Experimentally, bulk ZnGeN2 (Pna21) has a band gap of 3.2 eV. According to rVV10, the (11-20) surface of ZnGeN2 (zinc germanium nitride) (space group R3m) (9.7 Å film) has a calculated smallest valence-to-conduction band gap at the same k-point of 0.268 eV.

In experiments on TiO2 (rutile, P42/mnm), the formation enthalpy is -944.75 kJ/mol (298.15 K, oxygen combustion calorimetry). At the GGA-PBEsol level, TiO2 (space group P6222) shows a heat of formation of -3.0 eV per atom.

According to GGA-PBEsol, the (0001) surface of hexagonal Na3Bi (space group P63/mmc) (9.6 Å film) has a mean NN distance of 3.143 Å, an extent of the slab's atomic coordinates along the surface normal of 7.732 Å and a shortest interatomic distance of 3.131 Å.

At the GGA-PBEsol level, N substituting for C (site 4 of 5) in TiSi4C5 (space group R3m) (20% N) (remark: doubtful) shows a total spin moment per cell of 0.260 Bohr magnetons and a maximum atom-resolved spin moment of 0.126 Bohr magnetons.

At the GGA-PBE level, ZrTiV2Si8 (space group C222) shows a mean atomic volume of 14 Å3/atom.

At the PET-OMat-S (machine-learned potential) level, CdMg3Se4 (space group P-43m) shows a heat of formation of -1.1 eV per atom.

Measurements on the (10-10) surface of ZnO (P63mc) find an electron affinity of 4.6 eV (single crystal, (10-10) face, sputtered and annealed, extrapolated to time zero after annealing, ARUPS). According to GGA-PBEsol, the (10-10) surface of ZnO (zinc oxide) (14.2 Å film) has an electron affinity χ of 4.7 eV.

According to GGA-PBEsol, a Zr_Hf center in Ti2HfN3 (space group P-3m1) (1 in 4) has a DOS near E_F (about ±0.4 eV) of 0.361 states/eV per atom.

At the GGA-PBEsol level, Te substituting for Sb (site 1 of 5) in In4Al2PSb5 (space group P3m1) (1 in 15) shows a substitution energy of 0.0 eV.

At the GGA-PBE level, the (110) surface of thortveitite-type Mg2As2O7 (space group C2/m) (5.2 Å film) shows an electron affinity χ of 4.4 eV.

According to GGA-PBE, a sheet of AuInSe2 (remark: doubtful) has an IP of 4.6 eV.

At the PET-MAD-S 1.6 (machine-learned potential) level, TaVRu2 (space group P4/mmm) shows a Hill shear modulus of 62.15 GPa, a Young's modulus E in the Hill approximation of 169.0 GPa, a second-order elastic constant C11 of 351.6 GPa, a second-order elastic constant C12 of 110.8 GPa, a second-order elastic constant C13 of 144.4 GPa and a second-order elastic constant C33 of 304.9 GPa.

At the rVV10 level, an IrRu(11-20) slab (space group P-6m2) (8.2 Å film) shows a calculated E_gap of 0.0 eV.

At the revTPSS level, Li4ZrTiSi2O10 (space group P4mm) shows a hole eff. mass (directional harmonic avg.) of 1.517 m_0.

At the GGA-PBEsol level, Pb4TeS3 (space group Pm-3m) shows a mean atomic volume of 28 Å3/atom.

In experiments on the (110) surface of GaP (F-43m), the electron affinity is 3.74 eV ((110) face, photoemission ionisation energy less the band gap). At the GGA-PBE level, the (110) surface of GaP (gallium phosphide) (7.8 Å film) shows an electron affinity χ of 4.1 eV.

At the rSCAN level, a lonsdaleite germanium(10-10) slab (6.9 Å film, hydrogen-capped) shows an electron affinity χ of 3.5 eV.

At the GGA-PBEsol level, a neutral V_C center in Ge3C (space group P3m1) (36-atom cell) shows a DOS near E_F (about ±0.4 eV) of 0.197 states/eV per atom.

According to PET-OMat-S (machine-learned potential), a L21 AlNi2Nb(110) slab (4.2 Å film) has a surface energy γ of 1.8 J/m².

At the GGA-PBE level, NbTaN2 (space group P31m) shows a mean atomic volume of 12 Å3/atom.

According to GGA-PBEsol, Co substituting for Ni (next to 4 Pt and 6 Si) in Pt4Ni4Ge3Si5 (space group Pm) (1 in 8) has a substitution energy of -0.2 eV.

According to GGA-PBEsol, a neutral V_Cl center (3-fold site) in BaCl2 (barium chloride) (space group Pnma) (24-atom cell, Cl-rich) has an E_f of 4.4 eV.

According to rVV10, ZrSSe (space group Cm) has a heat of formation of -1.5 eV per atom.

At the GGA-PBEsol level, a neutral Se vacancy in a sheet of Sn2S3Se (36-atom cell) shows an electron affinity χ of 5.2 eV.